Simulation summary

We ran DFT-PBEsol on MgS (P6_3mc) (remark: without LO-TO splitting) and found that its highest Γ-point phonon frequency is 420 1/cm. Experimentally, MgS (Fm-3m) has a highest zone-centre phonon of 240 cm⁻¹ (infrared spectroscopy).
When SrMo2Si2C (P4/mmm) is calculated with DFT-HSE06 (remark: without LO-TO splitting), the highest Γ-point phonon frequency is 550 1/cm.
We ran MACE-MPA-0 (machine-learned potential) on Mo3Rh2Pt (P-6m2) (on the lattice of Mo3Rh2Ni) (remark: without LO-TO splitting) and found that its highest Γ-point phonon frequency is 238 1/cm.
When CdMg2S2Se (R3m) (external pressure of 2 GPa) is calculated with DFT-PBEsol (remark: without LO-TO splitting), the highest Γ-point phonon frequency is 351 1/cm.
We ran MACE-MPA-0 (machine-learned potential) on Cs2PbI4 (C2/m) (remark: without LO-TO splitting) and found that its highest Γ-point phonon frequency is 89 1/cm.
We ran DFT-HSE06 on MgGeO3 ilmenite (remark: without LO-TO splitting) and found that its highest Γ-point phonon frequency is 724 1/cm. As measured, MgGeO3 (R-3) has a highest zone-centre phonon of 719 cm⁻¹ (powder, 293 K, Raman spectroscopy).
When CsHS (P2_1/m) is calculated with PET-MAD-S 1.6+D3(BJ) (machine-learned potential) (remark: without LO-TO splitting), the highest Γ-point phonon frequency is 2630 1/cm.
We ran DFT-r2SCAN on Fe3Cu4Ga (P4/mmm) (with the lattice vectors of Fe3Co4Ga) (remark: without LO-TO splitting) and found that its highest Γ-point phonon frequency is 307 1/cm.
When Ga2TeS (P63mc) (+2.4% biaxial strain in the (0001) plane, other dimensions held) is calculated with rVV10 (remark: without LO-TO splitting), the highest Γ-point phonon frequency is 270 1/cm.
When ZrGe (Cmcm) ((001) in-plane biaxial strain of -1.5%) is calculated with DFT-HSE06 (remark: without LO-TO splitting), the highest Γ-point phonon frequency is 261 1/cm.
When HfSi2C3 (P3m1) is calculated with DFT-PBEsol (remark: without LO-TO splitting), the highest Γ-point phonon frequency is 885 1/cm.
When BaCaCu2Ag2 (P-3m1) is calculated with PET-OMAD-S (machine-learned potential) (remark: without LO-TO splitting), the highest Γ-point phonon frequency is 186 1/cm.
When PdPtNi2 (P4/mmm) is calculated with DFT-r2SCAN (remark: doubtful; without LO-TO splitting), the highest Γ-point phonon frequency is 233 1/cm.
We ran DFT-r2SCAN on SrSnF6 (R-3) (remark: without LO-TO splitting) and found that its highest Γ-point phonon frequency is 612 1/cm.
When Na2YKI5Br (P1) is calculated with DFT-PBEsol (remark: without LO-TO splitting), the highest Γ-point phonon frequency is 181 1/cm.
We ran DFT-r2SCAN on rock-salt GaP (Fm-3m) (remark: without LO-TO splitting) and found that its highest Γ-point phonon frequency is 128 1/cm. Measurements on GaP (F-43m) find a highest zone-centre phonon of 366 cm⁻¹ (300 K, infrared reflectivity).
We ran PET-OMat-S (machine-learned potential) on vacancy-ordered double perovskite Cs2ZrBr6 (remark: without LO-TO splitting) and found that its highest Γ-point phonon frequency is 213 1/cm.
When Pt2Al3 (I4/mmm) (with the lattice vectors of Ru2Al3) is calculated with DFT-r2SCAN (remark: without LO-TO splitting), the highest Γ-point phonon frequency is 393 1/cm.
We ran DFT-r2SCAN on HfTiAg (P4/nmm) (remark: without LO-TO splitting) and found that its highest Γ-point phonon frequency is 293 1/cm.
When TaMoS3Te (P3m1) ((0001) in-plane biaxial strain of -1%) is calculated with rVV10 (remark: without LO-TO splitting), the highest Γ-point phonon frequency is 420 1/cm.
When gamma-Mg2GeO4 ((001) plane strained biaxially by +2%, remaining dimensions unchanged) is calculated with DFT-r2SCAN (remark: without LO-TO splitting), the highest Γ-point phonon frequency is 735 1/cm. In the lab, unstrained Mg2GeO4 (Fd-3m) shows a highest zone-centre phonon of 777 cm⁻¹ (powder, Raman).
We ran DFT-r2SCAN on Hf2ZrS6 (Cm) (+2% axial strain in the [100] direction) (remark: without LO-TO splitting) and found that its highest Γ-point phonon frequency is 402 1/cm.
We ran SOGGA on Sc2YAl2N5 (R3m) (remark: without LO-TO splitting) and found that its highest Γ-point phonon frequency is 690 1/cm.
We ran DFT-PBEsol on α-MgSO4 (remark: without LO-TO splitting) and found that its highest Γ-point phonon frequency is 1225 1/cm. As measured, MgSO4 (Pnma) has a highest zone-centre phonon of 1256 cm⁻¹ (powder, Raman spectroscopy).
When Sr2PdPtH8 (C2/m) is calculated with PET-MAD-S 1.6 (machine-learned potential) (remark: without LO-TO splitting), the highest Γ-point phonon frequency is 2080 1/cm.
We ran DFT-r2SCAN on RbScTe2 (R-3m) (remark: without LO-TO splitting) and found that its highest Γ-point phonon frequency is 234 1/cm.
We ran DFT-r2SCAN on CaIrGe2 (R-3m) (remark: without LO-TO splitting) and found that its highest Γ-point phonon frequency is 219 1/cm.
We ran DFT-r2SCAN on CaInN (P4/nmm) (with the lattice vectors of SrInN) (remark: without LO-TO splitting) and found that its highest Γ-point phonon frequency is 619 1/cm.
We ran DFT-PBEsol on LaIr2In2 (I4/mmm) (remark: without LO-TO splitting) and found that its highest Γ-point phonon frequency is 213 1/cm.
When Sc3Zn2Cd (P4/mmm) is calculated with SevenNet-0 (machine-learned potential) (remark: without LO-TO splitting), the highest Γ-point phonon frequency is 165 1/cm.
When SnBr2I2 (C2/c) is calculated with rVV10 (remark: without LO-TO splitting), the highest Γ-point phonon frequency is 238 1/cm.
We ran revPBE0 on LaAgO3 (Ama2) (remark: without LO-TO splitting) and found that its highest Γ-point phonon frequency is 627 1/cm.